At the LAK level, NbBr5 (space group P-1) shows a calculated least direct gap of 1.88 eV.

At the HSE06 hybrid DFT level, B1 iron(II) oxide (cell and ions relaxed in r2SCAN+U) shows a calculated least direct gap of 2.62 eV.

At the HSEsol level, ZnMoO4 (space group P-1) shows a calculated least direct gap of 5.32 eV. As measured, it has an optical gap of 3.96 eV (roughly, as the cut-off of a 2 mm thickness, at an unstated temperature, by optical transmission, on a single crystal).

According to DD-RSH-CAM with spin-orbit coupling, triclinic ruthenium tetraphosphide (r2SCAN-optimized structure) has a calculated least direct gap of 1.99 eV. Measurements on it find a band gap of 0.64 eV (h, triclinic, powder, 400 to 550 K, thermal gap, twice the resistivity activation energy, resistivity vs temperature).

According to HSE06+D3, stannite copper cadmium tin selenide (space group I-42m) has a calculated least direct gap of 0.77 eV. As measured, Cu2CdSnSe4 (I-42m) has a band gap of 0.9 eV (stannite, 298 K).

According to CAM-B3LYP, Cd4As2Br3 (space group Pa-3) (geometry optimized at the r²SCAN+rVV10 level) has a calculated least direct gap of 4.31 eV.

At the G0W0@r²SCAN, plus r²SCAN's shift by spin-orbit coupling level, La3LuSe6 (space group Pnnm) (geometry optimized at the r²SCAN+rVV10 level) shows a calculated least direct gap of 1.32 eV. When La3LuSe6 (Pnnm) is measured, the band gap is 1.26 eV (powder, diffuse reflectance).

According to HSE06 hybrid DFT, FeSi-type OsSi (space group P213) has a calculated least direct gap of 1.20 eV. In experiments on it, the band gap is 0.34 eV (direct).

According to HISS, orthorhombic YFeO3 (space group Pnma) (on the r2SCAN+U structure) has a calculated least direct gap of 4.64 eV. Measurements on it find a band gap of 2.6 eV.

According to rev-vdW-DF2, boron carbide (space group Cm) has a calculated least direct gap of 3.15 eV. As measured, B4C (R-3m) has a band gap of 2.09 eV (optical measurements).

According to LC-ωPBE, Gd(NO3)(OH)2 (space group P21) (on the r2SCAN+rVV10 structure) has a calculated least direct gap of 11.40 eV.

At the r²SCANh level, dolomite calcium magnesium carbonate shows a calculated least direct gap of 7.35 eV.

At the B3LYP level, indium vanadate (space group Cmcm) (r2SCAN-optimized structure) shows a calculated least direct gap of 4.98 eV.

At the rVV10 level, γ-CuI (space group F-43m) shows a calculated least direct gap of 0.87 eV. Experiment gives it a band gap of 3.1 eV (zincblende).

At the LC-ωPBE level, K4Nb2S11 (space group Pca2_1) (geometry optimized at the r²SCAN+rVV10 level) shows a calculated least direct gap of 7.22 eV.

According to PBE0, Cs2AgVS4 (space group Fddd) (on the r2SCAN+rVV10 structure) has a calculated least direct gap of 3.33 eV.

At the SCAN level, calcium metavanadate (space group C2/m) shows a calculated least direct gap of 3.23 eV.

At the GGA-PBEsol level, BaGa2Ge2O8 (space group P2_1/c) shows a calculated least direct gap of 3.39 eV.

At the G0W0@PBE level, LuCd4O(BO3)3 (space group Cm) (r2SCAN-optimized structure) shows a calculated least direct gap of 4.10 eV.

According to G0W0@r²SCAN, plus r²SCAN's shift by spin-orbit coupling, Nb3Se5Cl7 (space group P21/m) (on the r2SCAN+rVV10 structure) has a calculated least direct gap of 2.29 eV. In experiments on it, the band gap is 1.49 eV (monoclinic, 300 K).

At the CAM-B3LYP level, monoclinic WO3 (space group P21/c) (on the r2SCAN structure) shows a calculated least direct gap of 5.93 eV. As measured, it has a smallest direct gap of 3.5 eV (direct optical gap, photoelectrochemical).

At the GGA-PBEsol level, CsLaP4O12 (space group P2_1) shows a calculated least direct gap of 5.42 eV.

According to vdW-DF2, BaHgSe2 (space group Pmc2_1) has a calculated least direct gap of 0.80 eV. As measured, BaHgSe2 (Pmc21) has a band gap of 1.56 eV (optical diffuse reflectance spectroscopy).

At the HSE06 hybrid DFT level, silver tantalate (space group R3c) (r2SCAN-optimized structure) shows a calculated least direct gap of 3.55 eV.